Simulation summary

Formula; Symmetry; System; Theory; Volume [Å³/atom]; observed
tetragonal ThSbN; I4/mmm; -; r2SCAN meta-GGA; 23.6; -
tetragonal RbKTe; P4/nmm; -; DFT (PBE); 45.6; -
BaNbO2N; Pmc21; -; r2SCAN meta-GGA; 14.4; -
hexagonal BaPt2; P6/mmm; -; DFT (PBE); 26.4; -
orthorhombic RbBi2IF6; Imm2; -; r²SCAN+rVV10; 22.0; -
monoclinic Cs3Mn2F9; C2; -; r²SCAN+U+rVV10; 17.3; -
orthorhombic BaSiS3; P212121; -; r²SCAN+rVV10; 24.9; -
RbInSn2Te6; P1; -; r²SCAN+rVV10; 38.7; -
kieserite (MgSO4·H2O); -; -; HSE06 hybrid DFT; 10.1; volume = 9.84 Å³/atom (113 K, diffraction)
tetragonal Ni2GaOF5; I41md; -; r²SCAN+U; 10.9; -
tetragonal La2SnGe2; P4/mbm; -; DFT (PBEsol); 25.5; -
orthorhombic ErRh2Si; Cmcm; nonmagnetic calculation; DFT (PBE); 17.6; -
K2NiF6; Fm-3m; -; r²SCAN+U; 14.4; -
orthorhombic SrV2O6; Cmc21; nonmagnetic calculation; r²SCAN+rVV10; 12.2; SrV2O6 (Pnma): volume = 12.49 Å³/atom (diffraction)
K3FeO4; Fmm2; -; r2SCAN meta-GGA; 17.1; K3FeO4 (Pnma): volume = 17.15 Å³/atom (diffraction)
monoclinic ScAl(OH)6; Pc; -; r²SCAN+rVV10; 8.4; -
trigonal Li3Mn2Cr3Se8; P-3m1; -; r²SCAN+rVV10; 18.3; -
monoclinic TiReO4; C2/m; -; r2SCAN meta-GGA; 10.6; -
Li2Ba2BeSi5O14; Cc; -; r2SCAN meta-GGA; 12.1; -
monoclinic CdAlGeN3; Cc; -; HSEsol; 11.8; -
hexagonal RbAlF4; P-62m; -; r²SCAN+rVV10; 14.2; RbAlF4 (P4/mbm): volume = 13.84 Å³/atom (diffraction)
FeMoO4; I41md; -; PBE+U; 11.2; -
orthorhombic WOsB; Pnma; -; DFT (PBE); 12.0; -
tetragonal CuCr2O4; I41/amd; -; r2SCAN meta-GGA; 10.0; volume = 10.13 Å³/atom (295 K, diffraction)